Calculated properties

formula & space group & system & lab value & method & remark & result \\
\hline
V4CrNi & P4/mmm, no. 123 & - & - & DFT-PBEsol & - & average volume per atom 12.2 A^3/atom \\
Pb2AlTaO6 & R-3 & - & - & AM05 & - & calculated VBM–CBM gap 2.67 eV \\
AgCdInS3 & Cm, no. 8 & - & - & DFT-HSE06 & - & calculated VBM–CBM gap 1.27 eV \\
AgGaSO5 & C2/c, no. 15 & constrained to the AgInSO5 lattice & - & r2SCAN+D3(BJ)-ATM & - & average electronic part of the relative permittivity 3.338; polarization-averaged long-wavelength refractive index 1.827 \\
CdInAlO4 & Imma & - & - & DFT-PBEsol & doubtful & hole eff. mass (directional harmonic avg.) 1.434 m_0 \\
antifluorite lithia & - & - & static permittivity = 8.8 (polycrystal, 298 K) & DFT-r2SCAN & - & static dielectric constant κ 7.0 \\
Ca2MgPd2 & C2/m, no. 12 & - & - & DFT-r2SCAN & - & unit-cell edge length a 7.311 Å; b-axis length 8.889 Å; unit-cell edge length c 4.312 Å; ρ_calc 4.655 g/cc; average nearest-neighbor distance 2.836 Å; mean Mg–neighbor distance (4 nearest neighbors) 2.665 Å \\
YNiSi & P4/nmm, no. 129 & - & - & PBEsol+DMFT & - & largest long-lived d-shell local moment in the paramagnetic state 0.088 μB; largest equal-time local magnetic moment of any d shell 0.994 μB; effective mass enhancement 1.139 \\
In2BiO2 & Fmmm, no. 69 & - & - & DFT-PBEsol & - & calculated VBM–CBM gap 0.00 eV \\
beta-aluminium titanate & Cmcm, no. 63 & - & refractive index = 2.04 (orthorhombic, at 589 nm, greatest principal value) & HSE06+BSE & - & electron–hole binding energy of the lowest direct excitonic state 1.117 eV; optical gap (lowest bright exciton) 3.933 eV; refractive index at λ = 589 nm from the Bethe–Salpeter equation 2.058 \\
hafnium monosilicide & Fm-3m, no. 225 & - & - & vdW-DF3-opt2 & doubtful: it includes the strain energy of another functional's geometry & structural energy difference relative to the Pnma form 240.9 meV atom⁻¹ \\
strontium peroxide & Immm, no. 71 & +1% uniaxial strain parallel to [100] & unstrained SrO2 (I4/mmm): highest zone-centre phonon = 865 cm⁻¹ (powder, Raman) & DFT-PBEsol & without LO-TO splitting & top zone-centre optical mode 888 cm-1 \\